Within PBEsol, LaRuSi [P4/nmm] is found to have a ρph(300 K) in the ab plane of 50.14 uOhm cm, a c-axis electron-phonon resistivity at 300 K of 35.56 uOhm cm, an electron-phonon coupling strength λ of 0.441 and a mean free path of electrons at 300 K of 3.671 nm. bct In was studied in r2SCAN, where its ρph(300 K) in the ab plane equals 10.07 uOhm cm, its c-axis electron-phonon resistivity at 300 K equals 10.69 uOhm cm, its electron-phonon coupling strength λ equals 1.233 and its mean free path of electrons at 300 K equals 7.292 nm. Experiment gives In (I4/mmm) a resistivity of 8.33 μΩ cm (in the basal plane, 298 K), a resistivity of 8 μΩ cm (tetragonal, single crystal, along c, 298 K) and an electron–phonon coupling constant of 0.8. WP [P-6m2] was studied in PBEsol, where its ρph(300 K) in the ab plane equals 11.97 uOhm cm, its c-axis electron-phonon resistivity at 300 K equals 7.082 uOhm cm, its electron-phonon coupling strength λ equals 0.300 and its mean free path of electrons at 300 K equals 10.90 nm. When WP (Pnma) is measured, the electron–phonon coupling constant is 0.453 (single crystal, by McMillan's formula, McMillan formula). When WP (orthorhombic MnP-type (B31), Pnma) is measured, the resistivity is 40 μΩ cm (single crystal, 295 K, four-probe resistivity). α-NiS [P63/mmc] was studied in PBEsol, where its ρph(300 K) in the ab plane equals 52.69 uOhm cm, its c-axis electron-phonon resistivity at 300 K equals 28.35 uOhm cm, its electron-phonon coupling strength λ equals 0.807 and its mean free path of electrons at 300 K equals 3.066 nm. Within PBEsol, blue gold (AuIn2) (-1% strain applied along the [001] axis) is found to have a ρph(300 K) in the ab plane of 7.651 uOhm cm, a c-axis electron-phonon resistivity at 300 K of 7.910 uOhm cm, an electron-phonon coupling strength λ of 0.391 and a mean free path of electrons at 300 K of 15.37 nm. Experiment gives unstrained AuIn2 (Fm-3m) a resistivity of 6.3 μΩ cm (273 K). Within r2SCAN, hcp Lu (uniaxial strain ∥ [0001]: +2%, transverse dimensions constant) is found to have a ρph(300 K) in the ab plane of 84.66 uOhm cm, a c-axis electron-phonon resistivity at 300 K of 36.70 uOhm cm, an electron-phonon coupling strength λ of 0.704 and a mean free path of electrons at 300 K of 2.085 nm. Measurements on unstrained Lu (P63/mmc) find a resistivity of 76.6 μΩ cm (in the basal plane, 295 K, handbook value), a resistivity of 34.7 μΩ cm (single crystal, along c, 298 K) and an electron–phonon coupling constant of 0.31. Within PBEsol, Na2Zn [I4/mcm] (cell parameters taken from Na2Au) is found to have a ρph(300 K) in the ab plane of 18.22 uOhm cm, a c-axis electron-phonon resistivity at 300 K of 6.575 uOhm cm, an electron-phonon coupling strength λ of 0.435 and a mean free path of electrons at 300 K of 10.56 nm. Within PBEsol, B2 YZn (ε_biax = +2% in the (001) plane, all other strains zero) is found to have a ρph(300 K) in the ab plane of 58.85 uOhm cm, a c-axis electron-phonon resistivity at 300 K of 70.21 uOhm cm, an electron-phonon coupling strength λ of 0.714 and a mean free path of electrons at 300 K of 2.045 nm. Measurements on unstrained YZn (β' (ordered beta-brass type), Pm-3m) find a resistivity of 30 μΩ cm (single crystal, 298 K, approximate value).